Computed values

Compound	Symmetry	Case	Method	Remark	Result	measured
ZnRb4PAs	No. 160	-	HSE06@PBE	-	computed minimum direct band gap 1.424 eV	-
ZnCa2N2	No. 139	-	PET-OMAD-S (machine-learned potential)	-	bulk elastic modulus 83 GPa	-
Pt3Rh3Hf2B2	No. 99	-	LDA	-	density of states within about 0.2 eV of the Fermi energy 0.342 states/eV per atom	-
As2Te2S	No. 160	-	LDA	doubtful: it includes the strain energy of another functional's geometry	heat of formation -0.05 eV atom⁻¹	-
CsCrBr3	C2/m	-	PBEsol	-	volume per atom 30.6 Å3/atom	CsCrBr3 (P63mc): volume = 32.44 Å³/atom (diffraction)
AlB5N6	No. 189	-	GW (G₀W₀@PBE)	-	computed bandgap energy 5.43 eV	-
InGaTe2	I222	-1% biaxial strain in the (100) plane	PBE	-	unit cell dimension a 7.014 Å; b lattice parameter 8.288 Å; c lattice constant 8.374 Å; mass per unit volume 6.000 g/cm3; average distance from each atom to its closest neighbor 2.903 Å; shortest center-to-vertex distance in the In coordination polyhedron 2.842 Å	-
WTi	No. 11	ε_biax = +0.5% in the (001) plane	PBEsol	-	unit cell dimension a 2.759 Å; b lattice parameter 4.485 Å; c lattice constant 5.201 Å; mass per unit volume 12.17 g/cm3; average distance from each atom to its closest neighbor 2.692 Å; shortest center-to-vertex distance in the W coordination polyhedron 2.685 Å	-
BP (boron phosphide)	No. 194	-	MACE-MPA-0 (machine-learned potential)	doubtful: it includes the strain energy of another functional's geometry	energy difference ΔE with respect to the wurtzite phase 366.1 meV/atom	-
KIn2CP	P4mm	-1.5% biaxial strain in the (110) plane	PBE	doubtful	density of states within about 0.2 eV of the Fermi energy 0.154 states/eV per atom	-
Zn3MgO4	No. 123	-	MACE-MPA-0 (machine-learned potential)	-	heat of formation -1.78 eV atom⁻¹	-
Pd4GeSi3	No. 11	-	PBE	-	density of states within about 0.4 eV of the Fermi energy 0.268 states/eV per atom	-
2H-WSSe	-	shear strain of +3% between the [1-100] and [11-20] directions	PET-MAD-S 1.6+D3(BJ) (machine-learned potential)	without LO-TO splitting	maximum zone-center phonon frequency (no LO-TO splitting) 414 cm⁻¹	WSSe (Janus 2H-type monolayer, P3m1): highest zone-centre phonon = 423 cm⁻¹ (monolayer, 10 K, Raman)
VTa3O10	No. 6	12 GPa	PET-OMat-S (machine-learned potential)	-	volume per atom 12.4 Å3/atom	-
GeSi3	P3m1	+1.6% uniaxial strain along [0001], other dimensions held	GFN1-xTB (tight binding)	-	frequency of the lowest Γ-point optical mode (negative values denote imaginary frequencies) 80.97 cm⁻¹	-
CrCuOS	No. 6	shear strain of +1.2% between the [010] and [100] directions	PBEsol	-	net magnetization 0.00 Bohr magnetons per atom	-